Calculations on Si3H in P-3m1 (-1% biaxial strain in the (0001) plane) with DFT (LDA) (remark: without LO-TO splitting) yield an ω_max(Γ) of 2166 cm^-1.
Calculations on AgCuCr₃O₇ in No. 69 with PBE+U yield a mean atomic volume of 11.1 Å³ per atom.
Calculations on Heusler Ni₂CuSn with PW91 yield a mean density of states in a window of roughly ±0.2 eV centred on EF of 0.524 states/eV per atom and an average electron speed at the Fermi level of 6.411 10⁵ m/s.
With DFT (PBEsol), we obtain for Fe₂CoPt in No. 47 a ΔEf of -0.06 eV per atom.
With DFT (PBE), we obtain for In₂YAlN₄ in No. 6 a mean atomic volume of 15.0 Å³ per atom.
Calculations on Hf₃TiN₄ in No. 221 with DFT (r2SCAN) yield a mean density of states in a window of roughly ±0.2 eV centred on EF of 0.376 states/eV per atom.
With PET-OMat-S (machine-learned potential), we obtain for Cs2NaMnF6 in Fm-3m a mean atomic volume of 17.5 Å³ per atom.
With DFT (PBE), we obtain for La₃Y₃TaNbSe₁₄ in No. 1 (remark: doubtful) a hole conductivity effective mass (directional harmonic mean) of 0.490 m_0.
With DFT (PBE), we obtain for HZO (HfZrO₄) in No. 115 (+3% (001) biaxial strain) an elastic strain energy of 32.51 meV per atom and an avg. in-plane stress (+ = tension) of 14.90 GPa.
With PW91, we obtain for GaAlAs₂ in No. 156 (P = 0.5 GPa) a theoretical minimum direct band gap of 0.586 eV.
Calculations on MgSn₇O₈ in No. 107 ([100], [001] shear strain component = +5.4%) with PBE+D3(BJ) yield an average distance from each atom to its closest neighbor of 2.186 Å, a min. Mg–1NN distance of 1.983 Å and a largest Mg–ligand distance in the first coordination shell of 1.987 Å.
Calculations on Sn₂SSe in No. 166 (-1% (101̄0) biaxial strain) with hybrid DFT (HSE06) (remark: doubtful: the step to a band edge, which was taken from another method's bands, may not hold here) yield a theoretical band gap of 0.00 eV.
Calculations on Ga₃AlN₄ in No. 215 with hybrid DFT (HSE06) yield a theoretical band gap of 3.53 eV. When Al0.25Ga0.75N (alloy, amorphous) is measured, the optical gap is 4.1 eV (film, from transmission cutoff near 300 nm, UV-visible transmission).
With PET-OMat-S (machine-learned potential), we obtain for GaAlN₂ in No. 123 a min. optical phonon freq. at Γ (imag. as negative) of 220.3 cm^-1.
Calculations on B2 RuZr in Pm-3m with DFT (LDA) yield a mean atomic volume of 16.4 Å³ per atom. As measured, it has a volume of 17.16 Å³/atom (diffraction).
With rVV10, we obtain for GePtS₂Se₂ in No. 10 (remark: doubtful: the gap is so narrow that the bands may be inverted) an electron band mass of 0.13 m_0.
With DFT (PBE), we obtain for In₃Ga₃NSb₅ in No. 8 a mean density of states in a window of roughly ±0.4 eV centred on EF of 0.140 states/eV per atom.
Calculations on Ta₂Nb₃C₅ in No. 12 with DFT (PBEsol) yield a mean density of states in a window of roughly ±0.2 eV centred on EF of 0.332 states/eV per atom.
Calculations on FeF2 in P42/mnm (+1% uniaxial strain along [110]) with DFT (LDA) (remark: not the ground state) yield a mean density of states in a window of roughly ±0.2 eV centred on EF of 0.548 states/eV per atom, a spin polarization near the Fermi level of -100 % and a maximum local spin moment of 3.794 Bohr magnetons. As measured, unstrained FeF2 (rutile, P42/mnm) has an ordered moment of 3.93 μB (single crystal, for Fe, high-energy nonresonant magnetic x-ray diffraction).
Calculations on TaNb₅As₂P₄ in No. 44 with DFT (PBEsol) yield a mean atomic volume of 16.1 Å³ per atom.
Calculations on Co2PdPtNi2 in P3m1 (+1.6% uniaxial strain along [0001], other dimensions held) with DFT (PBEsol) yield a mean density of states in a window of roughly ±0.2 eV centred on EF of 1.195 states/eV per atom, a spin polarization near the Fermi level of -70.95 %, a maximum local spin moment of 1.878 Bohr magnetons, an elastic strain energy of 3.693 meV per atom and a uniaxial normal stress (compression negative) of 5.979 GPa.
Calculations on Zn₄TeSe₃ in No. 215 with HSE06@PBE yield a theoretical band gap of 2.05 eV.
Calculations on half-Heusler TaFeSb in No. 216 with DFT (PBEsol) (remark: without LO-TO splitting) yield an ω_max(Γ) of 278 cm^-1.
Calculations on ScRuCd2 in Fm-3m (on the lattice of ScRuGa2) with DFT (r2SCAN) yield an average distance from each atom to its closest neighbor of 2.707 Å and a Cd-site bond length averaged over the 8 nearest neighbours of 2.707 Å.